Computed values

formula	symmetry	system	theory	remark	ΔEf [eV atom⁻¹]	measured
PbPd3	Pm-3m	at the r2SCAN geometry	RPA	-	-0.36	formation enthalpy = -118.4 kJ/mol (high-temperature direct synthesis calorimetry)
BaAg2SnS4	I222	-	SCAN	-	-0.91	-
rock-salt thorium nitride	Fm-3m	-	vdW-DF2	-	-1.61	formation enthalpy = -90.6 kcal/mol, or -1.96 eV/atom (298 K, derived using literature Th3N4 formation enthalpy and assumed heat capacity change, N2 equilibrium pressure)
Ga2S5Sn2	Pna21	-	r2SCANh	-	-0.70	-
AlLa	Cmcm	-	PBE+D3	-	-0.41	-
Tl2Cu2SnS4	Ibam	-	vdW-DF2	it relaxed far from the starting structure	-0.43	-
GdS3Sc	Pnma	-	r2SCAN	-	-2.29	-
Mg2Pb (dimagnesium plumbide)	Fm-3m	-	rVV10	-	-0.03	formation enthalpy = -12.6 kcal/mol
marcasite-type ruthenium diantimonide	-	-	BEEF-vdW	-	-0.18	formation enthalpy = -50.39 kJ/mol (powder, high-temperature direct synthesis calorimetry)
RbBO2 (rubidium metaborate)	R-3c	-	HSEsol	-	-2.39	formation enthalpy = -971 kJ/mol, or -2.516 eV/atom (298 K)
cubic Laves phase HfV2	-	-	r2SCAN	-	0.03	-
C15 Zn2Zr	Fd-3m	-	r2SCAN+D3	-	-0.38	formation enthalpy = -148 kJ/mol (298 K)
V6O13 (hexavanadium tridecaoxide)	C2/m	-	PBEsol	-	-2.42	formation enthalpy = -4420 kJ/mol (298 K)
geikielite (magnesium titanium trioxide)	-	-	r2SCAN	-	-3.26	formation enthalpy = -1572.6 kJ/mol, or -3.2598 eV/atom (geikielite, 298.15 K)
CdEuGeSe4	Ama2	-	LDA	-	-0.86	-
rhombohedral lanthanum aluminium oxide	R-3c	-	r2SCAN	-	-3.62	formation enthalpy = -3588 kJ/mol for La2Al2O6 (298 K)